Task: estimate the PBE+D2 result for MoSeTe in P-3m1.
Answer: volume 22.8 Å³/atom

Task: estimate the PBEsol result for GeO2 in P6322.
Answer: volume 17.3 Å³/atom
As measured, GeO2 (P42/mnm) has a volume of 9.22 Å³/atom (diffraction).

Q: What does EAM (force field) give for PtNi2Fe in P4/mmm?
A: The volume is 11.6 Å³/atom.

Task: estimate the MACE-MPA-0 (machine-learned potential) result for HfSr2GeO6 in Fm-3m.
Answer: volume 12.6 Å³/atom

Q: What does PET-MAD-S 1.6 (machine-learned potential) give for Al9Ir2 in P21/c?
A: The volume is 16.2 Å³/atom.
As measured, it has a volume of 16.23 Å³/atom (diffraction).

Q: What does GFN1-xTB (tight binding) give for MgGa2O4 in R3m?
A: The volume is 10.8 Å³/atom.

Q: What does PET-OMat-S (machine-learned potential) give for Al2NiCo in Pmc21?
A: The volume is 12.2 Å³/atom.

Task: estimate the PBEsol result for Au4Ti in I4/m.
Answer: volume 16.5 Å³/atom